DFT results

compound & space group & system & functional & remark & valence band maximum below the vacuum level [eV] & lab value \\
\hline
O₆Pb₂TiZr & Amm2 & (010)-oriented surface, 8.0-Å-thick slab & HSEsol & - & 6.21 & - \\
hexagonal LaCl3 & P63/m & (0001) surface, 6.6 Å film & DFT-PBE & - & 6.94 & - \\
AsIn₃P₂ & P3m1 & (112̄0)-oriented surface, 6.4-Å-thick slab & B3LYP & - & 5.63 & - \\
2H-I₂Pb & P3̄m1 & two-dimensional structure, 2-layer & r2SCAN+rVV10 & - & 6.60 & - \\
alpha-cristobalite O₂Si & P4₁2₁2 & (001)-oriented surface, 8.8-Å-thick slab & DFT-HSE06 & - & 9.30 & O2Si (amorphous): ionisation energy 9.4 eV \\
In₃P₂Sb & I4̄m2 & (100)-oriented surface, 8.6-Å-thick slab & PW91 & - & 4.72 & - \\
AlO₃Y & - & (112̄0)-oriented film, with a thickness of about 11 Å & HSE06@PBE & - & 7.75 & - \\
S₂W & P6₃/mmc & two-dimensional structure, 3-layer & DFT-PBE & - & 5.14 & S2W (R3m): ionisation energy 5.74 eV (film, 1 layer) \\
Sb6Se2Te7 & C2/m & sheet, 2 layers & r2SCAN+D3(BJ) & - & 4.98 & - \\
K3Cl2Br & Immm & (001) surface, 6.9 Å film & DFT-PBE & - & 5.44 & - \\
HSi & P3̄m1 & two-dimensional structure, 5-layer & DFT-r2SCAN & - & 5.27 & - \\
CdHgSSe & P3m1 & (112̄0)-oriented surface, 4.2-Å-thick slab & DFT (LDA) & - & 6.06 & - \\
Rb2SnF6 & P-3m1 & (10-10) surface, 21.4 Å film & DFT (LDA) & - & 7.52 & - \\
InN₃Sc₂ & - & (001)-oriented film, thickness ≈ 10 Å, indexed as {110} in the underlying cubic cell, Y substituted for the outermost Sc & DFT-PBEsol & - & 2.89 & - \\
S₃Sb₄Se₃ & P2/m & two-dimensional structure, 2-layer & HSE06@PBE & - & 5.40 & - \\
M'-YTaO4 & P2/c & (010) surface, 11.1 Å film & HSE06@PBE & - & 8.77 & - \\
AlGaTe₂ & P3m1 & two-dimensional structure, 3-layer & DFT (LDA) & doubtful & 5.12 & - \\
CuInO₂ & R3m & (112̄0)-oriented surface, 7.0-Å-thick slab & DFT-PBE & - & 4.62 & - \\
t-HfO₂ & - & (100)-oriented surface, 16.2-Å-thick slab & DFT-PBE & - & 5.64 & - \\
N₂SiZn & P3m1 & (112̄0)-oriented surface, 7.6-Å-thick slab & PBEsol+D3(BJ) & - & 5.24 & - \\
HfTiO4 & P2/c & (001) surface, 5.1 Å film & DFT-r2SCAN & - & 6.34 & - \\
AsGa₄P₂Sb & R3m & (112̄0)-oriented surface, 6.0-Å-thick slab & DFT-r2SCAN & - & 5.26 & - \\
AlGaIn₂Sb₄ & R3m & (112̄0)-oriented surface, 9.1-Å-thick slab & revPBE & - & 4.46 & - \\
P₂Pd₃S₈ & P3̄m1 & two-dimensional structure, 2-layer & DFT-r2SCAN & - & 6.56 & - \\